Computed values

| Crystal | Symmetry | Case | Theory | Remark | Result | experiment |
|---|---|---|---|---|---|---|
| BaSrSnO<sub>4</sub> | #63 | - | B1WC | - | calculated maximum gap around the Fermi energy 4.189 eV; calculated HOMO-LUMO energy gap ΔE<sub>HL</sub> 4.189 eV | - |
| MnSe | #119 | - | DFT (r2SCAN) | - | cell length a 4.156 Å; lattice constant c 5.773 Å | - |
| Ni<sub>8</sub>Te(001) surface | #139 | 3.6 Å thin film | PBEsol+DMFT | - | maximum long-time d-shell magnetic moment in the paramagnetic phase 0.648 μ_B; largest instantaneous d-electron local moment 1.030 μ_B; effective mass enhancement 4.390 | - |
| Ba4SrAu2O8 | I4/mmm | - | DFT (r2SCAN) | doubtful: the cell and its end members may not have kept one structure | Ba<sub>5</sub>Au<sub>2</sub>O<sub>8</sub>–Sr<sub>5</sub>Au<sub>2</sub>O<sub>8</sub> mixing energy (I4/mmm endmembers as reference) 33.84 meV atom⁻¹ | - |
| CoGaGe | #129 | - | DFT (LDA) | doubtful | elastic stiffness coefficient c<sub>44</sub> 79.07 GPa; Poisson's ratio (Voigt–Reuss–Hill average) 0.259; longitudinal sound speed in the polycrystalline material 5.370 km s⁻¹; transverse elastic wave velocity in the polycrystal 3.064 km s⁻¹; θ<sub>D</sub> from the mean sound velocity 426.0 K | - |
| CaRe<sub>2</sub>O<sub>8</sub> | #12 | - | r2SCAN+D3(BJ) | - | volume 15.8 Å^3/atom | - |
| SrAgCu(11-20) surface | #187 | 13.4 Å thin film | DFT (r2SCAN) | - | mean nearest-neighbour distance 2.803 Å; film thickness (nucleus to nucleus) 11.29 Å; closest atom–atom distance 2.556 Å | - |
| NbNiSi(100) surface | #129 | 8.8 Å thin film | hybrid DFT (HSE06) | - | vacuum work function 4.33 eV | - |
| TiFePt<sub>2</sub>(100) surface | #139 | 3.8 Å thin film | DFT (r2SCAN) | doubtful | near-Fermi-level density of states (DOS, window half-width ≈ 0.2 eV) 0.871 states/eV per atom; near-E<sub>F</sub> spin polarization -43.13 %; maximum local spin moment 3.317 μ_B | - |
| Nb6ON5 | I4/mmm | - | MACE-MPA-0 (machine-learned potential) | - | θ<sub>D</sub> from the mean sound velocity 576.7 K | - |
| ordered Cd<sub>0.75</sub>Zn<sub>0.25</sub>Se | #215 | Zn<sub>i</sub><sup>×</sup> center, 32-atom simulation cell | HLE16 | - | calculated HOMO-LUMO energy gap ΔE<sub>HL</sub> 1.138 eV | - |
| Sc<sub>6</sub>Se<sub>5</sub>(110) surface | #12 | 10.8 Å thin film | MVS | - | calculated E<sub>g</sub> 0.00 eV | - |
| Zr2IrCo | P4/mmm | Ti substituting for Zr, 1 in 16 | DFT (PBEsol) | not the ground state | near-Fermi-level density of states (DOS, window half-width ≈ 0.4 eV) 0.915 states/eV per atom; near-E<sub>F</sub> spin polarization -1.05 %; cell spin magnetic moment 9.664 μ_B; maximum local spin moment 1.144 μ_B | - |
| CrB-type TiB(100) surface | - | 8.1 Å thin film | HSEsol | - | near-Fermi-level density of states (DOS, window half-width ≈ 0.2 eV) 0.372 states/eV per atom | - |
| Pt<sub>2</sub>NiCu<sub>3</sub> | - | (001) slab, thickness ≈ 11 Å, indices referred to the ordered cell, Co substituted for the outermost Cu | DFT (PBEsol) | - | maximum local spin moment 2.022 μ_B | - |
| SnPtS2Se2 | - | sheet | hybrid DFT (HSE06) | doubtful | valence band maximum below the vacuum level 6.01 eV | - |
| Ti<sub>3</sub>Nb<sub>2</sub>(001) surface | #139 | 7.3 Å thin film | DFT (r2SCAN) | - | near-Fermi-level density of states (DOS, window half-width ≈ 0.2 eV) 1.986 states/eV per atom | - |
| Mn<sub>4</sub>BeSn<sub>7</sub> | #71 | middle pair | HSE03 | doubtful: it includes the strain energy of another functional's geometry | E(pair) − E(isolated defects) -0.419 eV | - |
| InGa2AlP4 | P3m1 | (11-20) surface, 9.8 Å film | DFT (PBEsol) | - | valence band maximum below the vacuum level 5.46 eV | - |
| TiVS3 | P21/m | - | DFT (r2SCAN) | - | volume 16.6 Å^3/atom | - |
| BeHg4Te5 | Cm | (010) surface, 8.9 Å film | r2SCAN+D4 | - | calculated smallest direct gap 1.131 eV | - |
| MgS | #36 | - | hybrid DFT (HSE06) | - | calculated E<sub>g</sub> 4.54 eV | - |
| Ca<sub>2</sub>SnS<sub>4</sub> | #55 | V<sub>Ca</sub><sup>×</sup> center, 28-atom simulation cell | DFT (r2SCAN) | - | cell spin magnetic moment 2 μ_B; maximum local spin moment 0.238 μ_B | - |
| Nb<sub>2</sub>O<sub>5</sub> | #12 | - | DFT (PBEsol) | - | volume 17.5 Å^3/atom | Nb2O5 (C2/c): volume 11.91 Å³/atom (diffraction) |
| WMo<sub>2</sub>Co<sub>2</sub>(110) surface | #107 | 8.8 Å thin film | DFT (r2SCAN) | - | near-Fermi-level density of states (DOS, window half-width ≈ 0.2 eV) 0.810 states/eV per atom; near-E<sub>F</sub> spin polarization -26.00 %; maximum local spin moment 1.181 μ_B | - |
| ScBiSe | P4/nmm | neutral Bi-on-Se antisite, 24-atom cell, from the pure elements | DFT (LDA) | doubtful: it includes the strain energy of another functional's geometry | E<sub>form</sub> 1.71 eV | - |
| AuSn<sub>2</sub>(001) surface | #15 | 10.7 Å thin film | DFT (LDA) | doubtful | near-Fermi-level density of states (DOS, window half-width ≈ 0.2 eV) 0.520 states/eV per atom | - |
| TiVAl<sub>2</sub> | #123 | - | r2SCAN+D3(BJ) | - | near-Fermi-level density of states (DOS, window half-width ≈ 0.4 eV) 0.686 states/eV per atom | - |
| Fe<sub>3</sub>Ni<sub>4</sub>Pd | #65 | - | EAM (force field) | - | G<sub>H</sub> 49.16 GPa; Young's modulus (Voigt–Reuss–Hill average) 132.5 GPa; ω<sub>max</sub>(Γ) of the simulation cell 291.2 cm^-1; Fe<sub>3</sub>Pd<sub>5</sub>–Fe<sub>3</sub>Ni<sub>5</sub> mixing energy (Cmmm endmembers as reference) 21.02 meV atom⁻¹; Poisson's ratio (Voigt–Reuss–Hill average) 0.348; longitudinal sound speed in the polycrystalline material 4.842 km s⁻¹ | - |
| LaBrI<sub>2</sub> | #63 | ultrathin sheet, 1L nanosheet | DFT (LDA) | doubtful: it includes the strain energy of another functional's geometry | E<sub>form</sub> -2.02 eV per atom | - |
| Pu<sub>2</sub>O<sub>2</sub>S | #164 | - | PBEsol+SOC | doubtful: the moment doesn't fit the electron count, so bands are partly filled on this k-mesh | maximum local spin moment 4.550 μ_B; maximum absolute local orbital moment 2.121 μ_B | - |
| Sr<sub>2</sub>AgPdNi<sub>8</sub> | #187 | - | rSCAN | - | near-Fermi-level density of states (DOS, window half-width ≈ 0.4 eV) 0.889 states/eV per atom; near-E<sub>F</sub> spin polarization -63.48 %; maximum local spin moment 0.662 μ_B | - |